Task: estimate the MACE-MPA-0 (machine-learned potential) result for rhombohedral Mg$_{4}$Zn$_{3}$O$_{7}$ in R$\bar{3}$m.
Answer: elastic constant C44 64.00 GPa, Poisson's ratio (Hill average) 0.286, longitudinal speed of sound in a polycrystal 7.391 km/s, transverse speed of sound in a polycrystal 4.047 km/s and elastic Debye temperature 626.2 K

Q: What does B3LYP give for monoclinic Ge$_{2}$HfN$_{4}$ in Cc (biaxially strained by +1.5% in the (100) plane, cell otherwise fixed)?
A: The computed band gap is 3.0 eV.

Task: estimate the GGA-PBE result for AgAs2 in Pnnm.
Answer: energy of formation 0.2 eV/atom

Task: estimate the rSCAN result for a nanosheet of TiReS$_{2}$Se$_{2}$ (remark: doubtful).
Answer: work function 5.9 eV

Task: estimate the GGA-PBEsol result for KLaTiO4 in P4/nmm.
Answer: volume 14 Å³/atom
Experimentally, KLaTiO4 (P4/nmm) has a volume of 14.20 Å³/atom (298 K, diffraction).

Task: estimate the TPSS result for CoPt2NiSi4 in Pm (-3% biaxial strain in the (010) plane) (remark: doubtful: the average over energy may be far from the value at the Fermi level itself, and can even change the other way).
Answer: density of states within about 0.2 eV of the Fermi level 0.284 states/eV per atom

Task: estimate the GFN1-xTB (tight binding) result for CuAu-ordered InGaP$_{2}$ (-0.75% uniaxial strain parallel to [110]).
Answer: lowest optical phonon at the zone centre (negative if imaginary) 68.61 cm⁻¹

Q: What does GGA-PBE give for hexagonal Mn$_{3}$Sn in P6$_{3}$/mmc (+1.6% (0001) biaxial strain)?
A: The net moment is 1.3 μB/atom.

Q: What does GGA-PBEsol give for 2H-CuScO2 in P63/mmc?
A: The mean electron mass is 1.02 m_e.

Q: What does PBE+D3(BJ) give for Mg4CdO5 in I4/m?
A: The volume is 11 Å³/atom.

Task: estimate the GGA-PBEsol result for orthorhombic MnFe$_{2}$Pt$_{4}$Ni$_{5}$ in Pmmm (-2% uniaxial strain parallel to [100]).
Answer: longest distance from Mn to its first shell of neighbours 2.622 Å and mean transverse strain 0.759 %

Q: What does LDA give for monoclinic HfNbV$_{2}$O$_{8}$ in P2/m (+4.5% (001) biaxial strain)?
A: The net moment is 0.2 μB/atom.